First-principles data

compound & space group & system & expt. & functional & remark & result \\
\hline
BiNbO4 (bismuth orthoniobate) & #88 & - & BiNbO4 (P-1): band gap 3.36 eV (powder, diffuse reflectance) & r2SCAN meta-GGA & - & calculated min. direct gap 3.454 eV \\
W3Zn & #223 & on the lattice of Nb3Zn & - & WC & - & density of states N(E) averaged over approximately EF ± 0.2 eV 0.443 states/eV per atom \\
Ta3NbCo4Si4 & #215 & - & - & HSE06 hybrid DFT & - & cell volume per atom 14.4 Å³ per atom \\
LiScPtSn & #216 & - & - & MS2 & - & formation energy -0.97 eV atom⁻¹ \\
FrLuTe2 & #194 & - & - & r2SCAN+SOC & - & formation energy -1.53 eV atom⁻¹ \\
Sc2InN & #166 & - & - & SevenNet-0 (machine-learned potential) & - & stiffness matrix element C44 37.07 GPa; ν (Hill average) 0.352; longitudinal acoustic velocity (polycrystalline average) 6.091 km/s; polycrystalline shear wave velocity 2.912 km/s; ΘD (elastic) 376.8 K \\
D0a NbNi3 & - & -0.8% biaxial strain in the (010) plane & - & r2SCAN meta-GGA & - & largest Nb–ligand distance in the first coordination shell 2.599 Å; out-of-plane strain normal to (010) 0.646 % \\
La2B2O4SeS & #8 & - & - & SevenNet-0 (machine-learned potential) & - & lowest optical-branch frequency at the BZ center (negative for an imaginary mode) 57.65 1/cm \\
CaInGeH & P3m1 & - & - & GGA-PBEsol & doubtful & ε∞ (isotropic average) 17.47; static refractive index n(0) averaged over directions 4.180 \\
TiMoC2 & #160 & - & - & GGA-PBEsol & - & cell volume per atom 10.1 Å³ per atom \\
Sn2Ge2S3Se & #8 & +2% biaxial strain in the (001) plane, other dimensions held & - & HSE06 hybrid DFT & - & calculated min. direct gap 0.447 eV \\
HgPbSn2S3Se & #6 & - & - & PET-OMAD-S (machine-learned potential) & - & formation energy -0.37 eV atom⁻¹ \\
3R-molybdenum(IV) selenide & - & -1% uniaxial strain along [11-20] & - & HSE06+D3 & - & mean strain normal to the load axis 0.214 % \\
In4GaNAs4 & I-4 & - & - & r2SCAN meta-GGA & - & cell volume per atom 24.2 Å³ per atom \\
CoPt2Ni2 & #107 & - & - & HSE06 hybrid DFT & - & density of states N(E) averaged over approximately EF ± 0.2 eV 0.378 states/eV per atom; degree of spin polarisation around EF -40.20 %; largest single-site spin moment (m_max) 2.169 μB \\
TaGe & #109 & - & - & SevenNet-l3i5 (machine-learned potential) & doubtful: it relaxed to a cell whose proportions differ from the given one's by over 8% & lowest optical-branch frequency at the BZ center (negative for an imaginary mode) 104.3 1/cm \\
ZrPt2S3Se3 & #156 & - & - & r2SCAN+D3(BJ) & - & formation energy -0.84 eV atom⁻¹ \\
Ti5VC3 & #157 & - & - & HSE06 hybrid DFT & - & cell volume per atom 12.6 Å³ per atom \\
Rb4Au4Se3S & #44 & - & - & GGA-PBEsol & - & ε∞ (isotropic average) 4.827; static refractive index n(0) averaged over directions 2.197 \\
monoclinic aluminum orthoniobate & - & -1.5% uniaxial strain along [010] & unstrained AlNbO4 (C2/m): static permittivity 12 (ceramic, microwave frequency) & GGA-PBEsol & - & εs 12.3 \\
MoTi5C4Si2 & #156 & - & - & GGA-PBEsol & - & bulk modulus K 210 GPa \\
SrMoF6 & #12 & -0.75% biaxial strain in the (100) plane & - & GGA-PBEsol & - & largest F–ligand distance in the first coordination shell 1.964 Å; out-of-plane strain normal to (100) 2.494 % \\
Mg2CdHgS2Se2 & #25 & +1.5% biaxial strain in the (010) plane & - & r2SCAN meta-GGA & - & strain energy Es 3.062 meV/atom; half-trace of the in-plane stress tensor (compression negative) 1.268 GPa \\
Cu2WBr6 & #148 & - & - & DFT-LDA & doubtful: a missing or small moment may come from starting with too little spin, or none & magnetic moment 0.00 μB/atom \\
Nb5Pd & #65 & +2% biaxial strain in the (010) plane, other dimensions held & - & HSE06 hybrid DFT & - & lowest optical-branch frequency at the BZ center (negative for an imaginary mode) 90.85 1/cm \\
LaIrSiN & P4/nmm & - & - & HSE06 hybrid DFT & - & cell volume per atom 16.4 Å³ per atom \\
HfZrTa2Si2 & Fmm2 & - & - & LDA (VWN) & - & density of states N(E) averaged over approximately EF ± 0.2 eV 0.556 states/eV per atom \\
InGa2 & Fd-3m & - & - & HSE06 hybrid DFT & doubtful: it includes the strain energy of another functional's geometry & formation energy 0.07 eV atom⁻¹ \\
Tl2MnSnSe4 & #121 & on the lattice of Tl2MnSnTe4 & - & GGA-PBEsol & - & Γ-point frequency of the computational cell's topmost phonon branch 230.4 1/cm \\
Be2CdZnSe4 & #160 & - & - & r2SCAN meta-GGA & - & εs 9.1 \\
Cd7Se5Te2 & #160 & - & - & r2SCAN meta-GGA & doubtful & lattice thermal conductivity in the c direction at 300 K 4.185 W/(m·K) \\
In3Ga5Se5S3 & #156 & - & - & r2SCAN+D3(BJ) & - & conduction-band effective mass 0.17 m₀ \\